DFT results

formula, symmetry, system, functional, cell volume per atom [Å^3/atom], lab value
PtPdTe4, P21/c, +2.4% uniaxial strain along [001], r²SCAN, 24.8, -
Cs₂LiMn₃F₁₂, R3̄m, -, PBE+U, 16.1, -
TlAlF₄, I4/mcm, -, PET-OMat-S (machine-learned potential), 14.6, volume 14.11 Å³/atom (diffraction)
Si₃GeC₂, Cc, +1.2% biaxial strain in the (001) plane, GGA-PBEsol, 13.5, -
PtCo₂Ni, P3m1, -2.4% uniaxial strain along [1-100], MACE-MPA-0 (machine-learned potential), 12.4, -
In₃GaSe₄, Cm, -, PBE+D3(BJ), 28.1, -
Li2TaNbO6, I4mm, +0.75% biaxial strain in the (001) plane, BLYP, 13.2, -
ZnO, F4̄3m, at 3 GPa, GGA-PBE, 12.1, "ZnO (P63mc) at ambient pressure: volume 11.90 Å³/atom (293 K, diffraction)"
ZrS₂, Fm3̄m, -, LDA, 19.4, -
LiAgO, R3m, -, MACE-MPA-0 (machine-learned potential), 12.5, -
fluorite-type SiO₂, -, -, SevenNet-l3i5 (machine-learned potential), 8.0, SiO2 (P3221): volume 12.54 Å³/atom (diffraction)
MgZnO₂, P3m1, -1% biaxial strain in the (0001) plane, PET-MAD-S 1.6 (machine-learned potential), 11.7, -